SnSe<sub>2</sub> (tin diselenide) in Pnma, #62 | HSE06 hybrid DFT | theoretical least direct gap 0.81 eV | theoretical band gap with spin-orbit coupling 0.67 eV [expt.: SnSe2 (P-3m1): band gap = 1.23 eV (piezoreflectance and absorption); SnSe2 (phase not stated): smallest direct gap = 1.97 eV (single crystal, 77 K, allowed direct transitions, n-type, optical absorption)]